First-principles data

* rhombohedral Cr2O3 (chromium oxide) (space group R-3c, rhombohedral), (11-20) plane strained biaxially by +1%: PBE largest local spin magnetic moment μ_spin 2.823 Bohr magnetons [experimental value: unstrained Cr2O3 (R-3c): ordered moment 2.48 μB (for Cr, spherical neutron polarimetry)]
* monoclinic BiNiO2F2 (space group C2/c, monoclinic): r2SCAN largest local spin magnetic moment μ_spin 1.870 Bohr magnetons